tetragonal EuSrS₂ (P4/mmm)
functional: DFT (r2SCAN)
total magnetic moment per atom: 1.75 μB per atom

trigonal titanium disulphide (TiS₂) (P3̄m1)
functional: DFT-PBE
D(E) averaged from about 0.2 eV below to about 0.2 eV above EF: 0.175 states/eV per atom
mean Fermi speed: 3.318 10⁵ m/s

BN (P-6m2), -1.5% uniaxial strain along [11-20]
functional: GFN1-xTB (tight binding)
lowest zone-centre optic mode frequency (negative when imaginary): 10.89 cm^-1

SnGeF8 (C2/m)
functional: DFT (LDA)
volume per atom: 11.5 A^3/atom

tetragonal hafnium silicon selenide (HfSiSe) (P4/nmm)
functional: DFT (r2SCAN)
compression modulus: 111 GPa

tetragonal BaCaF₄ (P4/mmm)
functional: PBE+SOC
calculated Eg^dir: 6.421 eV

LaNbO4 (Cmmm)
functional: LAK
remark: doubtful: it includes the strain energy of another functional's geometry
formation energy: -3.18 eV/atom

hexagonal KAs₄O₆I (P6/mmm), (0001) biaxial strain, ε = +0.5%
functional: DFT-PBEsol
calculated energy gap: 2.34 eV

L12 Pt₃Pb (Pm3̄m)
functional: PET-OMat-S (machine-learned potential)
arithmetic mean of the Voigt and Reuss shear moduli: 40.28 GPa
Young's modulus (Voigt–Reuss–Hill average): 112.2 GPa
elastic constant C11: 216.1 GPa
elastic constant C12: 151.5 GPa
elastic constant C44: 46.73 GPa
Voigt-Reuss-Hill Poisson ratio ν_VRH: 0.392

hexagonal Tl₂VCS (P6̄m2), opposite spins on successive (101̄1) layers
functional: DFT (LDA)
calculated energy gap: 0.00 eV

La2FeSiO6 (P-1)
functional: DFT (r2SCAN)
maximum site-projected spin moment: 3.610 μ_B

orthorhombic In₄PAs₃ (Pmm2), ε_biax = +2.4% in the (001) plane, all other strains zero
functional: vdW-DF-cx
calculated energy gap: 0.00 eV

HfTiSnSiO8 (I-4m2), at 4 GPa
functional: SevenNet-0 (machine-learned potential)
volume per atom: 11.4 A^3/atom

tetragonal NiCu (I4₁/amd)
functional: MACE-MPA-0 (machine-learned potential)
formation energy: 0.04 eV/atom

monoclinic FeC₂N₂S₂ (C2/m)
functional: hybrid DFT (HSE06)
maximum site-projected spin moment: 3.590 μ_B
experiment: ordered moment 4.95 μB (for Fe, 10 K, neutron powder diffraction)

tetragonal Ba₂ZrSnO₆ (P4/mmm)
functional: DFT (LDA)
formation energy: -3.17 eV/atom

α-plumbous oxide
functional: PBE+D3(BJ)
electron effective mass: 0.31 m_e

triclinic Be₄I₅Br₃ (P1)
functional: PBEsol+D3(BJ)+SOC
electron effective mass: 0.89 m_e

FeSi-type cobalt monosilicide, uniaxial strain ∥ [110]: -3%
functional: DFT-PBEsol
strain energy per atom: 10.50 meV per atom

orthorhombic PbSnNF (Amm2)
functional: rev-vdW-DF2
hole conductivity effective mass (directional harmonic mean): 0.716 m_e

trigonal As₃GaN₄ (P3m1)
functional: DFT-PBE
calculated energy gap: 0.20 eV

monoclinic rubidium hydroxide (RbOH) (P2₁/m), ε_biax = +1.5% in the (010) plane, all other strains zero
functional: DFT (r2SCAN)
calculated energy gap: 3.81 eV

monoclinic InAlSe₃ (Cm)
functional: r²SCAN+D4
remark: doubtful: it includes the strain energy of another functional's geometry
formation energy: -0.77 eV/atom

cubic B₄PN₃ (P4̄3m)
functional: DFT (r2SCAN)
volume per atom: 7.3 A^3/atom

trigonal In₃PAs₂ (P3m1)
functional: rSCAN
hole conductivity effective mass (directional harmonic mean): 0.062 m_e

trigonal Ga₄Te₂SeS (P3m1)
functional: DFT (LDA)
volume per atom: 25.7 A^3/atom

antifluorite dilithium sulfide (Fm3̄m)
functional: PET-OMat-S+D3(BJ) (machine-learned potential)
compression modulus: 47 GPa
experiment: bulk modulus 52 GPa

rhombohedral In₃Ga₂P₃As₂ (R3m), 1 GPa
functional: SevenNet-0 (machine-learned potential)
volume per atom: 24.9 A^3/atom

monoclinic cadmium metasilicate (CdSiO₃) (C2/m)
functional: optB86b-vdW
remark: doubtful: it includes the strain energy of another functional's geometry
formation energy: -2.06 eV/atom
experiment: CdSiO3 (monoclinic, P21/c): formation enthalpy -1189 kJ/mol (298 K)

orthorhombic MgZnO₂ (Ima2)
functional: DFT-PBEsol
hole conductivity effective mass (directional harmonic mean): 0.790 m_e

trigonal Al₃P₂As (P3m1), ε_biax = +2.4% in the (0001) plane, all other strains zero
functional: DFT-PBE
lowest zone-centre optic mode frequency (negative when imaginary): 81.69 cm^-1
ε∞ (isotropic average): 8.768

FeVSe2Te2, sheet
functional: MS2
remark: doubtful
work function: 4.42 eV